First-principles data

Q: What does PET-OMat-S (machine-learned potential) give for orthorhombic Cd₃Zn₂Se₂Te₃ (Imm2) (+1% biaxial strain in the (010) plane)?
A: The E(ε) − E(0) is 1.366 meV/atom and the average in-plane stress (σxx + σyy)/2 (tensile > 0) is 0.716 GPa.

Task: estimate the HSE06 hybrid DFT result for trigonal intermetallic InAuNiSn (P3m1) (+1.5% biaxial strain in the (11-20) plane).
Answer: calculated band-gap energy 0.0 eV

Task: estimate the GGA-PBEsol result for rhombohedral ScAl₃N₄ (scandium aluminum nitride) (R3m) (+1.5% biaxial strain in the (0001) plane, other dimensions held).
Answer: total (electronic + ionic) dielectric constant 10
As measured, Sc0.25Al0.75N (alloy, wurtzite, P63mc) has a static permittivity of 22 (film, along c, 300 K, capacitance-voltage).

Task: estimate the PBEsol+D3(BJ) result for trigonal BaBi₂O₆ (barium bismuth oxide) (P-31m).
Answer: cell volume per atom 17 Å³/atom

Q: What does PET-OMat-S (machine-learned potential) give for orthorhombic intermetallic Co₂Sn₃Pb (Fmm2) (at 8 GPa)?
A: The min. optical phonon freq. at Γ (imag. as negative) is 103.0 cm-1.

Q: What does HSE06 hybrid DFT give for tetragonal intermetallic AgRu₇ (P4/mmm) (remark: without LO-TO splitting)?
A: The maximum zone-center phonon frequency (no LO-TO splitting) is 248 cm-1.

Q: What does MS1 give for rhombohedral Ag₃AuO₂ (silver gold oxide) (R-3m)?
A: The calculated band-gap energy is 0.5 eV.

Q: What does r²SCAN+rVV10 give for monoclinic MgNbVO₂F₈ (Cm) (+2.4% uniaxial strain along [100])?
A: The cell volume per atom is 15 Å³/atom.

Q: What does GFN1-xTB (tight binding) give for trigonal PbGe₁₂Si₃ (P3m1)?
A: The min. optical phonon freq. at Γ (imag. as negative) is 21.16 cm-1.

Q: What does r2SCAN meta-GGA give for tetragonal CaHfN₂ (calcium hafnium nitride) (I4₁/amd)?
A: The volumetric mass density is 7.959 g/cm3, the mean distance to the closest neighbouring atom is 2.214 Å, the lattice parameter a is 4.654 Å, the c lattice constant is 9.499 Å and the ⟨d⟩ from the Ca site to its 6 NNs is 2.416 Å.

Q: What does r2SCAN meta-GGA give for VTiGe4 (C2/m)?
A: The cell volume per atom is 15 Å³/atom.

Task: estimate the DFT-LDA result for tetragonal NaCdSb (sodium cadmium antimonide) (P4/nmm).
Answer: formation energy per atom -0.3 eV per atom

Task: estimate the SCAN+rVV10 result for tetragonal intermetallic Pd₃Au (I4/mmm) (-2.25% biaxial strain in the (100) plane).
Answer: N(E) within ~0.2 eV of EF 1.383 states/eV per atom, average Fermi velocity 2.602 10⁵ m/s, E(ε) − E(0) 5.309 meV/atom and average in-plane stress (σxx + σyy)/2 (tensile > 0) -2.915 GPa

Q: What does SevenNet-0 (machine-learned potential) give for orthorhombic Ti₃Ir₂CuGa₂Al (Amm2) (remark: without LO-TO splitting)?
A: The maximum zone-center phonon frequency (no LO-TO splitting) is 270 cm-1.

Q: What does GGA-PBEsol give for ScAsSe3 (P21/m)?
A: The orientationally averaged effective hole mass (harmonic average) is 0.501 m₀, the arithmetic mean of the Voigt and Reuss shear moduli is 21.13 GPa, the polycrystalline Young's modulus (Hill) is 53.50 GPa, the VRH Poisson's ratio is 0.266 and the vL (polycrystal) is 3.648 km s⁻¹.

Q: What does GGA-PBEsol give for monoclinic Sr₂ZnO₂I₂ (C2/m) (remark: without LO-TO splitting)?
A: The maximum zone-center phonon frequency (no LO-TO splitting) is 650 cm-1.